{"compound": "TaBiPb₂O₆", "space_group": "P4/mmm", "method": "revPBE", "calculated Eg [eV]": 0.0}
{"compound": "NaAuC2N2", "space_group": "R-3", "system": "at 10 GPa", "method": "HSE06", "calculated Eg [eV]": 0.7}
{"compound": "RuTa", "space_group": "P4/mmm", "system": "Cmmm starting structure", "experiment": "volume = 15.37 Å³/atom (diffraction)", "method": "r2SCAN", "V/N [Å³ per atom]": 16}
{"compound": "SnCdO₃", "space_group": "R32", "system": "under biaxial strain of -1.6% in the (11-20) plane", "method": "CHGNet 0.3.0 (machine-learned potential)", "V/N [Å³ per atom]": 13}
{"compound": "Pb3Hg3S2Se4", "space_group": "P4mm", "method": "PET-MAD-S 1.6 (machine-learned potential)", "V/N [Å³ per atom]": 26}
{"compound": "nitratine (NaNO₃)", "space_group": "R-3c", "system": "under biaxial strain of +0.75% in the (0001) plane", "experiment": "unstrained NaNO3 (R-3c): volume = 12.48 Å³/atom (293 K, diffraction)", "method": "SevenNet-l3i5+D3(BJ) (machine-learned potential)", "V/N [Å³ per atom]": 13}
{"compound": "CrV₂O₃F₆", "space_group": "Cc", "method": "PBE+U", "ΔHf [eV per atom]": -2.8}
{"compound": "MoNbN₂", "space_group": "Pmma", "method": "rev-vdW-DF2", "density of electronic states g(E) within roughly 0.4 eV on either side of the Fermi level [states/eV per atom]": 0.439}
{"compound": "Cu₂FeWSb₂", "space_group": "P4mm", "system": "+3% [110] uniaxial strain", "method": "PBE", "calculated Eg [eV]": 0.0}
{"compound": "SnMn₂W", "space_group": "Fm-3m", "system": "under biaxial strain of +1.2% in the (001) plane", "method": "PET-MAD-S 1.6 (machine-learned potential)", "strain energy per atom [meV per atom]": 4.186, "mean in-plane stress (negative in compression) [GPa]": 4.205}
{"compound": "AlInPSb", "space_group": "R3m", "system": "under biaxial strain of -1% in the (0001) plane", "method": "LDA", "unit cell dimension a [Å]": 4.145, "lattice parameter c [Å]": 21.05, "calculated density [g/cm^3]": 4.685, "mean nearest-neighbour distance [Å]": 2.527, "minimum distance from Al to its nearest neighbors [Å]": 2.474, "d_max from Al to its first coordination shell [Å]": 2.636}
{"compound": "GeSi₆C₇", "space_group": "R3m", "system": "cell parameters taken from SnSi₆C₇", "method": "GFN1-xTB (tight binding)", "conduction-band effective mass [m_0]": 0.53}
{"compound": "SnGe₃", "space_group": "Cmcm", "method": "LDA", "ΔHf [eV per atom]": 0.0}
{"compound": "CrSnO₅", "space_group": "Pm", "system": "cell parameters taken from SnMoO₅", "method": "PBEsol", "remark": "doubtful", "mean nearest-neighbour distance [Å]": 1.825, "⟨dNN⟩ (Cr site, 6-fold coordination) [Å]": 1.888}
{"compound": "LuAl3O6", "space_group": "R3", "method": "PBEsol", "V/N [Å³ per atom]": 10}
{"compound": "PtGe", "space_group": "R-3m", "method": "LDA", "calculated density [g/cm^3]": 10.96, "mean nearest-neighbour distance [Å]": 2.352, "unit cell dimension a [Å]": 4.257, "lattice parameter c [Å]": 15.51, "⟨dNN⟩ (Pt site, 4-fold coordination) [Å]": 2.438}
{"compound": "Ga₂InP₂As", "space_group": "Imm2", "method": "PET-MAD-S 1.6 (machine-learned potential)", "V/N [Å³ per atom]": 23}
{"compound": "CsRbH2", "space_group": "P4/mmm", "method": "PBEsol", "conduction-band effective mass [m_0]": 0.38}
{"compound": "epsilon-InSe", "system": "under biaxial strain of +1% in the (0001) plane", "experiment": "unstrained InSe (P-6m2): a = 4.005, c = 16.64 Å (X-ray diffraction); unstrained InSe (phase not stated): density = 5560 kg/m³", "method": "PBE+D3(BJ)", "unit cell dimension a [Å]": 4.064, "lattice parameter c [Å]": 16.43, "calculated density [g/cm^3]": 5.476, "mean nearest-neighbour distance [Å]": 2.665, "minimum distance from In to its nearest neighbors [Å]": 2.664, "d_max from In to its first coordination shell [Å]": 2.785}
{"compound": "Ge₂Ga₂Te₅", "space_group": "P-3m1", "system": "under biaxial strain of +1.6% in the (0001) plane", "method": "rev-vdW-DF2", "remark": "doubtful", "density of electronic states g(E) within roughly 0.2 eV on either side of the Fermi level [states/eV per atom]": 0.402, "strain energy per atom [meV per atom]": 3.411}
{"compound": "1T-TaS₂", "space_group": "P-3m1", "system": "-0.5% [1-100] uniaxial strain", "experiment": "unstrained TaS2 (2H, P63/mmc): highest zone-centre phonon = 404 cm⁻¹ (single crystal, 300 K, Raman spectroscopy)", "method": "LDA", "remark": "without LO-TO splitting", "maximum zone-center phonon frequency (no LO-TO splitting) [1/cm]": 384}
{"compound": "NiCoRu", "space_group": "I4mm", "method": "PBE", "ΔHf [eV per atom]": 0.1}
{"compound": "Nb₂O₅", "space_group": "Pmmn", "experiment": "Nb2O5 (orthorhombic, Pbam): band gap = 3.5 eV", "method": "HSE06@PBE", "calculated Eg^dir [eV]": 4.788}
{"compound": "AlCuAsI", "system": "ultrathin sheet, biaxially strained in plane by +2.4%", "method": "PBEsol", "remark": "doubtful", "vacuum work function [eV]": 4.4}
{"compound": "RbSb₂", "space_group": "Fd-3m", "system": "cell parameters taken from KSb₂", "method": "PBEsol", "bulk modulus [GPa]": 41}
{"compound": "wurtzite GaAs", "experiment": "GaAs (F-43m): volume = 22.59 Å³/atom (diffraction)", "method": "PBEsol+D3(BJ)", "V/N [Å³ per atom]": 22}
{"compound": "Hf3NbO8", "space_group": "Amm2", "system": "-1% uniaxial strain along [010]", "method": "PBEsol", "remark": "doubtful: the average over energy may be far from the value at the Fermi level itself, and can even change the other way", "density of electronic states g(E) within roughly 0.4 eV on either side of the Fermi level [states/eV per atom]": 0.308}
{"compound": "GaHg₂AgO₄", "space_group": "P2/m", "method": "MACE-MPA-0 (machine-learned potential)", "isotropic shear modulus μ (Hill approximation) [GPa]": 12.94, "isotropic Young's modulus in the Voigt–Reuss–Hill (VRH) scheme [GPa]": 36.85}
{"compound": "Sc3InN4", "space_group": "Cmmm", "system": "+1% uniaxial strain along [001]", "method": "SevenNet-0 (machine-learned potential)", "strain energy per atom [meV per atom]": 0.926, "longitudinal stress in uniaxial tension (+) or compression (−) [GPa]": 2.509}
{"compound": "TiCr₅La₃O₁₄", "space_group": "P321", "method": "r2SCAN", "maximum spin magnetic moment on a single atom [Bohr magnetons]": 2.850}
{"compound": "Al₂GaAs₃", "space_group": "P3m1", "system": "cell parameters taken from GaAl₂P₃", "method": "PBE", "lowest q = 0 optical phonon frequency ν_opt (minus sign if imaginary) [1/cm]": 49.00, "average high-frequency dielectric constant": 9.915, "n∞ (orientational average)": 3.149}
{"compound": "ZnSn₅O₆", "space_group": "Pmm2", "system": "+2% strain along [010], no Poisson relaxation", "method": "PBE+D3(BJ)", "conduction-band effective mass [m_0]": 0.45}